PbVN2F2 [Pm] by r2SCAN (remark: doubtful: it includes the strain energy of another functional's geometry) → formation energy per atom -1.11 eV/atom
Pt4Pb7Sb [R3] by PET-MAD-S 1.6 (machine-learned potential) → formation energy per atom -0.22 eV/atom
TlAl2CSb [P4mm] by rSCAN (remark: doubtful: it includes the strain energy of another functional's geometry) → formation energy per atom 0.24 eV/atom
cubic PbTiO3 [Pm-3m] by TPSS → formation energy per atom -2.36 eV/atom [observed: PbTiO3 (P4mm): formation enthalpy = -1194 kJ/mol, or -2.476 eV/atom (298 K, Kubaschewski's thermochemical tables)]
Mo2S2SeTe [P3m1] by PBE+D3(BJ) → formation energy per atom -0.71 eV/atom
MgCd3S3Se [Pm] by PBE → formation energy per atom -0.81 eV/atom
La2PbTiO6 [I4/m] by PBE → formation energy per atom -2.68 eV/atom
WMo3Te8 [Imm2] by r²SCAN+rVV10 (remark: doubtful: it includes the strain energy of another functional's geometry) → formation energy per atom -0.25 eV/atom
orthorhombic FeB4 by MACE-MPA-0 (machine-learned potential) → formation energy per atom -0.20 eV/atom
WSi2 [Fm-3m] by WC → formation energy per atom 0.48 eV/atom [observed: WSi2 (I4/mmm): formation enthalpy = -91.8 kJ/mol, or -0.317 eV/atom]
LaYRh6Sn4 [P6/mmm] by BLYP → formation energy per atom -0.53 eV/atom
PbSnSTe [C2/m] by LDA → formation energy per atom -0.41 eV/atom
HfTaNb2N4 [P3m1], P3m1 ordering, 10% unlike pairs by PBE+rVV10L (remark: doubtful: it includes the strain energy of another functional's geometry) → formation energy per atom -1.30 eV/atom
Pd2Ni2GeSi3 [Pm] by r2SCAN → formation energy per atom -0.40 eV/atom
HfTi3S8 [P-4m2] by LAK (remark: doubtful: it includes the strain energy of another functional's geometry) → formation energy per atom -1.20 eV/atom
PbSi3C2Ge2 [P3m1] by r2SCAN → formation energy per atom 0.22 eV/atom